bcc Nb
functional: PBEsol
bulk elastic modulus: 183 GPa
measured: bulk modulus = 170.2 GPa (300 K)

Br3Li6N (space group I4/m, no. 87), [100] axis strained uniaxially by -3%
functional: PBE
remark: doubtful
reciprocal of the direction-averaged inverse hole effective mass: 2.324 mₑ

CrPS4 (space group C2/m, no. 12), -1.5% biaxial strain parallel to (001)
functional: rev-vdW-DF2
reciprocal of the direction-averaged inverse hole effective mass: 1.104 mₑ
largest local magnetic moment (spin contribution): 2.753 μ_B
E(ε) − E(0): 3.694 meV per atom
average in-plane stress (tensile positive): -1.917 GPa
measured: CrPS4 (C2/m): ordered moment = 2.8 μB (for Cr, give or take 0.1, at 3 K, by neutron diffraction, on a powder)

GeN8PbSi4 (space group R3m, no. 160)
functional: PBE
average electron effective mass: 0.33 mₑ

Na2MnCl4 (space group Pbam), spins alternating (010) planes
functional: PBEsol+U
remark: doubtful: it includes the strain energy of another functional's geometry
E − EFM (FM-initialized reference): -0.47 meV per Mn atom

CrLiMn3O8 (space group P-1, no. 2)
functional: HSE06
magnetic moment: 0.00 Bohr magnetons per atom

ordered In0.5Al0.5N (space group P3m1, no. 156), +0.5% biaxial strain parallel to (0001)
functional: PBEsol
theoretical Eg: 0.95 eV
measured: In0.5Al0.5N (alloy, wurtzite, P63mc): optical gap = 2.56 eV (film, sputtered on sapphire, degenerate n-type 10^20-10^21 cm-3, Burstein-Moss shifted)

Ce3In (space group Pm-3m, no. 221)
functional: r2SCAN
remark: doubtful: it includes the strain energy of another functional's geometry
E_f: -0.29 eV atom⁻¹

ordered Si0.5Ge0.5O2 (space group P21, no. 4), -1.5% biaxial strain parallel to (001)
functional: HSE06
theoretical smallest direct gap: 6.234 eV

zinc-blende InSb (space group F-43m, no. 216)
functional: PBE+D3(BJ)
Hill shear modulus: 20.07 GPa
E_VRH: 51.97 GPa
elastic tensor component C11: 59.59 GPa
elastic tensor component C12: 33.46 GPa
elastic tensor component C44: 26.77 GPa
Poisson's ratio νH in the Hill approximation: 0.295
measured: shear modulus = 22.1 GPa (isotropic average of measured elastic constants), Young's modulus = 61.9 GPa (zincblende, isotropic polycrystal average), C11 = 67.2 GPa (single crystal, 298 K, adiabatic), C12 = 36.49 GPa (single crystal, 298 K), C44 = 30.2 GPa (cubic ZnS structure), Poisson's ratio = 0.298 (isotropic average of measured elastic constants)

AlCu3In2O6 (space group C2/m, no. 12)
functional: PBEsol
a-axis lattice constant: 11.55 Å
lattice parameter b: 3.137 Å
c lattice constant: 9.386 Å
density: 6.066 g/cc
average nearest-neighbor distance ⟨dNN⟩: 1.890 Å
conventional-cell β: 119.0 deg

cubic antiperovskite ClNa3O, under biaxial strain of +2% in the (001) plane, other dimensions fixed
functional: HSE06
theoretical Eg: 3.62 eV

ordered PbHf0.5Zr0.5O3 (space group I4mm, no. 107)
functional: PBEsol
E_f: -2.61 eV atom⁻¹

CdPbSSe (space group P3m1)
functional: PW91
reciprocal of the direction-averaged inverse hole effective mass: 0.709 mₑ

Co4P10Sn (space group R3m, no. 160)
functional: PBE
volume: 16.3 Å3/atom

GaAl3P3As (space group Cm), -1% biaxial strain in the (001) plane
functional: GFN1-xTB (tight binding)
E(ε) − E(0): 1.635 meV per atom
average in-plane stress (tensile positive): -1.228 GPa

Sr2MnReO6 (space group Fm-3m)
functional: vdW-DF-C09
remark: doubtful
theoretical Eg: 0.00 eV

CrSi2 (space group P6422, no. 181)
functional: PBEsol
transverse acoustic velocity vT in polycrystalline form: 5.692 km/s
Debye temperature (elastic): 825.6 K
measured: Debye temperature = 793 K (single crystal, from elastic constants, from the single-crystal elastic constants of Nakamura)

tetragonal BaTiO3 (space group P4mm), +1.2% uniaxial strain along [110]
functional: GW (G0W0@PBE)
theoretical Eg: 3.24 eV
measured: unstrained BaTiO3 (P4mm): band gap = 3.25 eV

CN2Nb2Ta (space group P3m1, no. 156)
functional: MACE-MPA-0 (machine-learned potential)
Hill shear modulus: 127.4 GPa
E_VRH: 339.7 GPa
elastic tensor component C11: 550.4 GPa
elastic tensor component C12: 246.1 GPa
elastic tensor component C13: 201.5 GPa
elastic tensor component C33: 653.5 GPa

Li2Se2V (space group P-4m2, no. 115)
functional: r2SCAN
remark: doubtful: it includes the strain energy of another functional's geometry
E_f: -1.05 eV atom⁻¹

Ni4AgCuSn2 (space group R-3m), -1.6% biaxial strain in the (0001) plane
functional: PET-OMat-S (machine-learned potential)
E(ε) − E(0): 6.177 meV per atom
average in-plane stress (tensile positive): -4.467 GPa

delafossite AlCuO2 (space group R-3m, no. 166)
functional: SevenNet-l3i5 (machine-learned potential)
remark: doubtful: the cell is unstable against strain in DFT
elastic tensor component C11: 351.1 GPa
elastic tensor component C12: 121.1 GPa
elastic tensor component C13: 83.12 GPa
elastic tensor component C33: 231.1 GPa
elastic tensor component C44: -70.79 GPa

FePS3 (space group C2/m, no. 12), -1.2% biaxial strain parallel to (001)
functional: optB88-vdW
remark: not the ground state
volume: 19.3 Å3/atom
measured: unstrained FePS3 (C2/m): volume = 19.73 Å³/atom (diffraction)